Crystal  Symmetry  System  Method  Remark  Result  expt.
VMo2S6  -  sheet  revPBE  -  electronic density of states near the Fermi level (within about 0.2 eV) 0.329 states/eV per atom; spin polarisation of the electronic states near the Fermi level 44.99 %; maximum local spin moment 0.346 μB  -
cubic Pt1 W3  Pm-3m, no. 221  -  PBE  -  elastic stiffness c44 184.6 GPa; ν_VRH 0.321; longitudinal wave speed cL in a polycrystal 4.861 km s⁻¹; transverse acoustic velocity vT in polycrystalline form 2.494 km s⁻¹; elastic-constant Debye temperature TD 330.9 K  -
hexagonal Bi1 Ni2 Sn1  P-6m2, no. 187  -  PBEsol  -  crystallographic density Dx 10.43 g/cc; average nearest-neighbor distance 2.561 angstrom; lattice parameter a 4.006 angstrom; cell parameter along the c axis 5.098 angstrom; mean distance d_avg of the 8 nearest atoms from the Ni site 2.618 angstrom  -
monoclinic Cr6 K2 O13  C2/m, no. 12  -  r2SCAN  -  total magnetic moment per atom 0.6 μB per atom  -
Mg4CePtAg2  R-3m  -1.5% uniaxial strain along [11-20]  PBE  -  calculated band gap 0.0 eV  -
hexagonal C2 Si1 Ti1  P6_3mc, no. 186  -  PBE  -  conduction-band effective mass 0.70 m0  -
cubic Mo4GaSe8  -  -  PBEsol  -  maximum local spin moment 0.167 μB  -
monoclinic Co1 Fe3 Pt3  Cm, no. 8  -  EAM (force field)  -  volume 12 A^3/atom  -
tetragonal O5 Ta2  I4/mmm, no. 139  -  HSE06@PBE  -  calculated band gap 3.5 eV  O5 Ta2 (phase not stated): band gap 4.2 eV (300 K)
Bi2Se2Te  -  sheet, +1.5% biaxial strain in its plane  HSE06@PBE  -  calculated Eg^dir 1.730 eV  -
hexagonal Cs1 I1  P6_3/mmc, no. 194  at 1 GPa  PBE+D4  -  volume 53 A^3/atom  Cs1 I1 (Pm-3m) at ambient pressure: volume 47.62 Å³/atom (diffraction)
Ba2ZrTiO6  Fm-3m  -1% biaxial strain in the (001) plane  PET-OMat-S (machine-learned potential)  -  strain-induced change in total energy 2.810 meV/atom; direction-averaged in-plane stress σip (positive for tension) -3.244 GPa  -
hexagonal N2 Ta1 V1  P-6m2, no. 187  -  revTPSS  -  formation energy from the elements -1.2 eV per atom  -
cubic SrRuO3  Pm-3m  at 10 GPa  HSE06  -  maximum local spin moment 1.107 μB  SrRuO3 (Pnma) at ambient pressure: ordered moment 1.4 μB (for Ru, neutron powder diffraction)
CaMn2Sb2  P-3m1  at 4 GPa  PBE  -  volumetric strain -7.719 %  -
B2 RbCl  -  biaxially strained by -1.2% in the (110) plane  RPBE  -  volume 36 A^3/atom  unstrained RbCl (Fm-3m): volume 35.60 Å³/atom (diffraction)
trigonal As2 Mg4 O9  P-3, no. 147  P-3 ordering, 67% unlike pairs  optB86b-vdW  -  calculated Eg^dir 1.482 eV  -
tetragonal Mo5 Ti1  P4/mmm, no. 123  under uniaxial strain of +2% in the [100] direction, other dimensions fixed  CHGNet 0.3.0 (machine-learned potential)  -  strain-induced change in total energy 6.357 meV/atom; uniaxial stress (tension positive) 6.067 GPa  -
trigonal ordered W0.5Mo0.5Se1.75Te0.25  P3m1, no. 156  -  GFN1-xTB (tight binding)  -  calculated Eg^dir 1.251 eV  -
orthorhombic ordered ZrSi0.5Ge0.5O4  Pmmm, no. 47  (010)-plane biaxial strain: -1.5%, cell clamped out of plane  HSE06@PBE  -  calculated band gap 3.5 eV  -
orthorhombic ordered Hf0.75Zr0.25O2  Pmm2, no. 25  biaxially strained by -1.2% in the (100) plane  MACE-MPA-0 (machine-learned potential)  -  strain-induced change in total energy 2.544 meV/atom; direction-averaged in-plane stress σip (positive for tension) -3.038 GPa  -
orthorhombic Mg1 O5 Zr2  Cmcm, no. 63  -  SevenNet-0 (machine-learned potential)  -  volume 14 A^3/atom  -
S2 Sn1  -  free-standing 2D crystal  PBE+D3(BJ)  -  conduction band minimum below the vacuum level 5.2 eV  -
rhombohedral ordered In0.5Ga0.5Bi  R3m, no. 160  using the InGaSb2 cell parameters  RPBE  -  D(EF) 0.072 states/eV per atom  -
C  -  free-standing 2D crystal, isotropic in-plane strain of +1%  PBEsol  -  strain-induced change in total energy 5.420 meV/atom; avg. in-plane σ2D (tension > 0) 4.069 N/m  -
tetragonal ordered Ba0.5Ca0.5WO4  I-4, no. 82  -  PBEsol  doubtful  directionally averaged hole effective mass (harmonic mean) 2.375 m0  -
tetragonal Ag1 Au2 N1  P4/mmm, no. 123  biaxially strained by -0.5% in the (001) plane  PBEsol  doubtful  lattice parameter a 4.165 angstrom; shortest center-to-vertex distance in the N coordination polyhedron 2.083 angstrom  -
monoclinic ordered Hf0.25Zr0.5Ti0.25O2  Pm, no. 6  -  PBEsol  -  volume 11 A^3/atom  -
monoclinic ordered MoS1.25Se0.25Te0.5  Cm, no. 8  biaxially strained by -0.75% in the (100) plane  PBE0@PBE  -  calculated Eg^dir 2.013 eV  -
GaAl3N4  P3m1  -  revPBE  -  conduction-band effective mass 0.28 m0  -
orthorhombic Pt1 Re1 S2 Te2  Imm2, no. 44  -  PBEsol  -  lattice parameter a 6.901 angstrom; b-axis length 7.596 angstrom; cell parameter along the c axis 10.57 angstrom; crystallographic density Dx 8.401 g/cc; average nearest-neighbor distance 2.457 angstrom; shortest center-to-vertex distance in the Re coordination polyhedron 2.321 angstrom  -
monoclinic Ge2 Ni1 Pt3 Si2  Pm, no. 6  -  PBEsol  -  volume 15 A^3/atom  -